Calculated properties

Within DFT-PBEsol, SrSn₂As₂ (#166) is found to have a calculated band gap of 0.0 eV.
Within DFT (r2SCAN), Cu₂PtGe (#59) (no spin) is found to have a calculated band gap of 0.0 eV.
Hf₂MoO₇ (#11) was studied in r2SCAN+rVV10, where its calculated band gap equals 3.0 eV.
KSrSb (#216) was studied in hybrid DFT (HSE06), where its calculated band gap equals 1.9 eV.
Cu₁₅Fe₃Sc₁₆AlTiO₃₈N (#143) was studied in r2SCAN+U, where its calculated band gap equals 1.3 eV.
Within hybrid DFT (HSE06), BaMn₂N₂ (#143) is found to have a calculated band gap of 0.1 eV.
Within r2SCAN+U, Mn2SiO5 (I41/a) is found to have a calculated band gap of 1.1 eV.
In the lab, HgS (P3221) shows a band gap of 2.0 eV. wurtzite HgS was studied in r2SCAN+rVV10, where its calculated band gap equals 0.0 eV.
Within r2SCAN+rVV10, ZrAs₂O₅ (#13) is found to have a calculated band gap of 3.3 eV.
Within hybrid DFT (HSE06), Mn₅Fe₂S₈ (#139) is found to have a calculated band gap of 0.0 eV.
Within r2SCAN+U+rVV10, HfV2O5 (P21/c) is found to have a calculated band gap of 1.0 eV.
Within DFT (r2SCAN), Co₄CuC₄ (#160) is found to have a calculated band gap of 0.0 eV.